First-principles data

1. CoAuSb2 (P-3m1): DFT-r2SCAN shear modulus 29.5 GPa, Young's modulus 80.3 GPa, Poisson ratio 0.36, density 10.4 g/cm³, hydrostatic bulk modulus 97.0 GPa, universal anisotropy index 1.8
2. ordered Na₂.₅Li₁.₅TiS₄ (C2/c, no. 15): DFT-r2SCAN shear modulus 17.4 GPa, Young's modulus 44.2 GPa, Poisson ratio 0.27, density 2.17 g/cm³, hydrostatic bulk modulus 31.6 GPa, universal anisotropy index 0.30
3. ScNiCuGa (F4̄3m, no. 216): DFT-r2SCAN shear modulus 40.4 GPa, Young's modulus 110 GPa, Poisson ratio 0.36, density 7.06 g/cm³, hydrostatic bulk modulus 131 GPa, universal anisotropy index 0.32
4. Co₆IrPt (P6̄m2, no. 187): DFT-r2SCAN shear modulus 90.9 GPa, Young's modulus 242 GPa, Poisson ratio 0.33, density 13 g/cm³, hydrostatic bulk modulus 240 GPa, universal anisotropy index 0.27
5. SrMnIrP₂ (I4̄m2, no. 119): DFT-r2SCAN shear modulus 33.3 GPa, Young's modulus 87.1 GPa, Poisson ratio 0.31, density 7.10 g/cm³, hydrostatic bulk modulus 75.7 GPa, universal anisotropy index 0.82
6. AlNSBr₃ (P2₁/c, no. 14): r²SCAN+rVV10 shear modulus 7.8 GPa, Young's modulus 19.6 GPa, Poisson ratio 0.26, density 3.22 g/cm³, hydrostatic bulk modulus 12.5 GPa, universal anisotropy index 1.2
7. ZnPtO3 (R-3): DFT-r2SCAN shear modulus 41.4 GPa, Young's modulus 116 GPa, Poisson ratio 0.39, density 9.44 g/cm³, hydrostatic bulk modulus 176 GPa, universal anisotropy index 4.8
8. LaPtGeSi (Cmcm, no. 63): DFT-r2SCAN shear modulus 56.8 GPa, Young's modulus 146 GPa, Poisson ratio 0.29, density 8.86 g/cm³, hydrostatic bulk modulus 114 GPa, universal anisotropy index 0.06
9. Fe₂Pd₈Sn (C2/m, no. 12): DFT-r2SCAN shear modulus 51.3 GPa, Young's modulus 140 GPa, Poisson ratio 0.36, density 10.9 g/cm³, hydrostatic bulk modulus 170 GPa, universal anisotropy index 1.0
10. PrScO₃ (Pnma, no. 62): DFT-r2SCAN shear modulus 87.6 GPa, Young's modulus 225 GPa, Poisson ratio 0.28, density 5.91 g/cm³, hydrostatic bulk modulus 171 GPa, universal anisotropy index 0.06; vs expt.: density 5.965 g/cm³ (perovskite, from unit-cell volume)
11. VAlB₄ (Immm, no. 71): DFT-r2SCAN shear modulus 189 GPa, Young's modulus 441 GPa, Poisson ratio 0.17, density 4.12 g/cm³, hydrostatic bulk modulus 212 GPa, universal anisotropy index 0.48
12. Li2Ga (Cmcm): DFT-r2SCAN shear modulus 31.2 GPa, Young's modulus 72.3 GPa, Poisson ratio 0.16, density 3.03 g/cm³, hydrostatic bulk modulus 34.6 GPa, universal anisotropy index 2.4
13. hexagonal Laves phase NbCr₂: DFT-r2SCAN shear modulus 64.2 GPa, Young's modulus 177 GPa, Poisson ratio 0.37, density 7.88 g/cm³, hydrostatic bulk modulus 234 GPa, universal anisotropy index 0.18; vs expt.: density 7.6 g/cm³ (C14); NbCr2 (Laves, Fd-3m): Young's modulus 220 GPa (298 K, approximate value); NbCr2 (Fd-3m): shear modulus 79.6 GPa (experiment quoted from Chu et al. 1995), Poisson's ratio 0.34 (experiment quoted from Chu et al. 1995), bulk modulus 229.4 GPa (experiment quoted from Chu et al. 1995)
14. Sc₆CBi₂ (Fm3̄m, no. 225): DFT-r2SCAN shear modulus 32.9 GPa, Young's modulus 86.1 GPa, Poisson ratio 0.31, density 6.08 g/cm³, hydrostatic bulk modulus 74.7 GPa, universal anisotropy index 2.0
15. Ag₂Co₃(P₂O₇)₂ (P1̄, no. 2): r²SCAN+U shear modulus 36.9 GPa, Young's modulus 99.1 GPa, Poisson ratio 0.34, density 4.67 g/cm³, hydrostatic bulk modulus 102 GPa, universal anisotropy index 0.58
16. Sr₃Al₂O₅Cl₂ (P2₁2₁2₁, no. 19): DFT-r2SCAN shear modulus 38.6 GPa, Young's modulus 101 GPa, Poisson ratio 0.31, density 3.71 g/cm³, hydrostatic bulk modulus 86.4 GPa, universal anisotropy index 0.03
17. YRh₂P₂ (P4/nmm, no. 129): DFT-r2SCAN shear modulus 61.6 GPa, Young's modulus 165 GPa, Poisson ratio 0.34, density 7.45 g/cm³, hydrostatic bulk modulus 175 GPa, universal anisotropy index 0.15
18. La₃CrN₅ (I4/mcm, no. 140): DFT-r2SCAN shear modulus 73.0 GPa, Young's modulus 187 GPa, Poisson ratio 0.28, density 6.74 g/cm³, hydrostatic bulk modulus 140 GPa, universal anisotropy index 0.18
19. Zr₂Pd₃Au₂ (C2/m, no. 12): DFT-r2SCAN shear modulus 62.0 GPa, Young's modulus 166 GPa, Poisson ratio 0.34, density 12.4 g/cm³, hydrostatic bulk modulus 171 GPa, universal anisotropy index 0.83
20. C8H13NO3S (P21): r²SCAN+rVV10 shear modulus 8.2 GPa, Young's modulus 20.5 GPa, Poisson ratio 0.25, density 1.58 g/cm³, hydrostatic bulk modulus 13.7 GPa, universal anisotropy index 1.4
21. Ta₂Nb₃B₆ (Cmmm, no. 65): DFT-r2SCAN shear modulus 220 GPa, Young's modulus 527 GPa, Poisson ratio 0.20, density 9.92 g/cm³, hydrostatic bulk modulus 290 GPa, universal anisotropy index 0.11
22. Sr₃VN₃ (Cmcm, no. 63): DFT-r2SCAN shear modulus 41.0 GPa, Young's modulus 104 GPa, Poisson ratio 0.27, density 4.52 g/cm³, hydrostatic bulk modulus 76.9 GPa, universal anisotropy index 0.07
23. Ti₂AuAl (P4/mmm, no. 123): DFT-r2SCAN shear modulus 62.4 GPa, Young's modulus 163 GPa, Poisson ratio 0.30, density 8.13 g/cm³, hydrostatic bulk modulus 137 GPa, universal anisotropy index 1.8
24. Au3NbSe4 (P-43m): r²SCAN+rVV10 shear modulus 17.5 GPa, Young's modulus 45.2 GPa, Poisson ratio 0.29, density 7.68 g/cm³, hydrostatic bulk modulus 35.9 GPa, universal anisotropy index 0.63